formula; space group; system; theory; remark; result; experimental value
In2GaBP4; I-42m; -; MS1; -; volume 20 Å³ per atom; -
SnCoO3; R-3, #148; [0001] axis strained by -3%, remaining dimensions unchanged; HSE06 hybrid DFT; -; "largest spin moment on one atom 2.727 μB; energy relative to the unstrained cell 8.141 meV/atom; uniaxial stress, positive in tension -7.314 GPa"; -
Rb2Cd2AsBi; P4mm; -; r2SCAN meta-GGA; -; bulk modulus 23 GPa; -
Al5Cu3Ag2; Cm, #8; -2.4% biaxial strain in (100), no Poisson relaxation; GGA-PBEsol; -; "density of states within about 0.2 eV of the Fermi level 0.221 states/eV per atom; energy relative to the unstrained cell 15.74 meV/atom; mean in-plane stress, positive in tension -7.309 GPa"; -
Mg6S2Se3Te; Pm, #6; -; PET-MAD-S 1.6 (machine-learned potential); without LO-TO splitting; highest zone-center phonon frequency 351 cm⁻¹; -
ordered Al0.25Ga0.75Te0.25Se0.25S0.5; P1, #1; -; rev-vdW-DF2; doubtful: it relaxed to a cell whose proportions differ from the given one's by over 8%; theoretical band gap 0.9 eV; -
Zn4Ag3CuLi; Imm2, #44; +0.5% biaxial strain parallel to (010); PET-OMat-S (machine-learned potential); -; "energy relative to the unstrained cell 0.296 meV/atom; mean in-plane stress, positive in tension 0.631 GPa"; -
Ir3FeV2; Cmmm, #65; -; GGA-PBEsol; -; lowest optical phonon at the zone centre (negative if imaginary) 68.57 cm⁻¹; -
MnLaGe; P4/nmm, #129; -; GGA-PBEsol; -; "density of states within about 0.2 eV of the Fermi level 0.821 states/eV per atom; spin polarisation near the Fermi level -70.80 %; largest spin moment on one atom 1.990 μB; magnetocrystalline anisotropy (positive for an easy axis) 0.214 meV/atom; magnetocrystalline anisotropy per volume (positive for an easy axis) 1.677 MJ/m³; orbital moment of the most magnetic element 0.015 μB"; ordered moment 3.58 μB (for Mn, 2 K, neutron powder diffraction)
HI3; P21/m, #11; at 4.5 gigapascals; rev-vdW-DF2; -; volume 28 Å³ per atom; -
TaLaN2O; Fmmm, #69; -1.5% biaxial strain parallel to (001); HSE06 hybrid DFT; -; theoretical band gap 1.7 eV; unstrained TaLaN2O (phase not stated): optical gap 2.0 eV (powder, diffuse reflectance onset)
RuMnGe; P63/mmc, #194; lattice parameters set to MnCoGe values; HISS; -; net magnetic moment 1.2 μB per atom; -